Calculated properties

Pt3Pd7 (space group C2/m), (100) surface, 20.6 Å film by HSE06 → calculated VBM–CBM gap 0.00 eV
M'-YTaO4 (space group P2/c), Sc substituting for Ta, 1 in 4 by r2SCAN+rVV10 → cell spin magnetic moment 2 μ_B, largest atomic spin magnetic moment 0.707 μ_B
Au1 Cu4 Er1 (space group F-43m, cubic), Lu_Er, 1 in 4 by PBEsol → lattice parameter a 6.992 Å, doped-site bond distance d_avg, averaged over the 16 nearest neighbours 2.919 Å, relative change in mean atomic volume -0.485 %
In1 N1 O1 Zn1 (space group Pca21, orthorhombic) by HSE06 → formation energy per atom -0.70 eV/atom
Ga2 Mg1 Se3 Te1 (space group C2, monoclinic) by PBEsol → formation energy per atom -0.67 eV/atom
Hf1 O4 Si1 (space group I41/amd, tetragonal), Pd_Hf, 1 in 8 by SOGGA → substitution energy E_sub 12.66 eV
LiFeSi2O6 pyroxene(001) surface (space group C2/c, monoclinic), 9.9 Å film by r2SCAN+rVV10 (remark: not the ground state) → magnetization M 0.50 Bohr magnetons per atom
Fe2 Mn2 Ni5 Pd1 (space group Pmmm, orthorhombic) by LDA (remark: doubtful: it includes the strain energy of another functional's geometry) → energy of mixing ΔE_mix (reference states: Fe4PdNi5 and Mn4PdNi5, both in space group Pmmm) -15.80 meV per atom
Ga3 N6 Sc1 Y2 (space group C2, monoclinic) by PBEsol (remark: doubtful: the cell and its end members may not have kept one structure) → energy of mixing ΔE_mix (reference states: Y5ScN6 and Ga5ScN6, both in space group C2/m) 91.01 meV per atom
Au1 Cu1 Sn1(110) surface (space group F-43m, cubic), 4.3 Å film by HSE06 → calculated VBM–CBM gap 0.00 eV
B5N2PAs2 (space group Cm), neutral N vacancy (site 1 of 2), 30-atom cell by DD-r2SCANH (remark: doubtful) → calculated largest spacing between adjacent energy levels near the Fermi level 0.842 eV
Al6 Au1 Pd5(001) surface (space group P2/m, monoclinic), 13.0 Å film by r2SCAN → density of states N(E) averaged over approximately EF ± 0.2 eV 0.303 states/eV per atom
Cd3 Hg1 Mg1 Te5(010) surface (space group Cm, monoclinic), 9.2 Å film by r2SCAN → conduction band minimum below the vacuum level 3.78 eV
Co1 Ni4(110) surface (space group I4/m, tetragonal), 7.8 Å film by PBEsol+DMFT → largest screened d-shell local moment in the paramagnetic phase 1.325 μ_B, highest instantaneous on-site magnetic moment of the d electrons 1.764 μ_B, quasiparticle mass enhancement 1/Z 3.044
chalcopyrite CdSnSb2 by WC → polycrystalline shear modulus in the Voigt-Reuss-Hill approximation 17.56 GPa, isotropic Young's modulus in the Voigt–Reuss–Hill (VRH) scheme 46.31 GPa, elastic stiffness c11 57.89 GPa, elastic stiffness c12 35.75 GPa, elastic stiffness c13 34.51 GPa, elastic stiffness c33 57.68 GPa
Ag1 In5 Te8 (space group P-42m, tetragonal), Sb_Te (next to 1 Ag and 2 In), 1 in 16 by AM05 (remark: doubtful: it includes the strain energy of another functional's geometry) → substitution energy E_sub 1.01 eV
RbCl2F (space group Cm), (010) surface, 9.2 Å film by r2SCAN → calculated minimum direct energy gap 3.066 eV
YMoO3 (space group Pnma), (100) surface, 11.8 Å film by PBEsol+DMFT (remark: not the ground state) → largest screened d-shell local moment in the paramagnetic phase 2.642 μ_B, highest instantaneous on-site magnetic moment of the d electrons 2.844 μ_B
GeSc2Te4 (space group I-4m2) by vdW-DF3-opt1 (remark: doubtful: the gap is so narrow that the bands may be crossed or inverted) → calculated VBM–CBM gap 0.12 eV
D019 Ni3Al, neutral Al_Ni, 24-atom cell by LDA (remark: doubtful) → cell spin magnetic moment 0.001 μ_B
MgMnCr4Se8 (space group I-4m2), Ti substituting for Cr, 1 in 8 by SCAN+rVV10 → cell spin magnetic moment 32 μ_B, largest atomic spin magnetic moment 4.355 μ_B
ordered Cd0.4Zn0.6S (space group C2, monoclinic), Al_Zn (site 2 of 2), 1 in 9 by vdW-DF-cx (remark: doubtful: it includes the strain energy of another functional's geometry) → substitution energy E_sub 0.68 eV
In4Ga2P5As (space group Pm), neutral In vacancy (site 2 of 4), 24-atom cell by DSH (remark: doubtful) → cell spin magnetic moment 0.500 μ_B, largest atomic spin magnetic moment 0.076 μ_B
S2 Sb2 Se1 (space group C2/m, monoclinic), neutral Vac_S (2-fold site), 30-atom cell by HSE06+D3(BJ) → calculated largest spacing between adjacent energy levels near the Fermi level 0.649 eV, calculated energy gap between occupied and unoccupied states 0.440 eV; vs measured: S2 Sb2 Se1 (alloy, Pnma): band gap = 1.42 eV (film, optical transmission)